According to PET-OMat-S (machine-learned potential), diplatinum silicide (space group P63/mmc) (at p = 12 GPa) has a volume per atom of 14.3 Å³ per atom. Experiment gives Pt2Si (I4/mmm) at ambient pressure a volume of 15.49 Å³/atom (diffraction).

At the WC level, infinite-layer CaFeO2 (space group P4/mmm) (in the unit cell of CaCuO2) shows a density of states within about 0.2 eV of the Fermi energy of 0.415 states/eV per atom, an avg. Fermi velocity vF of 3.726 10⁵ m/s, a spin polarisation near the Fermi level of -63.21 %, a shear modulus (VRH average) of 78.90 GPa, a Young's modulus (Voigt–Reuss–Hill average) of 192.8 GPa and a C11 of 274.1 GPa.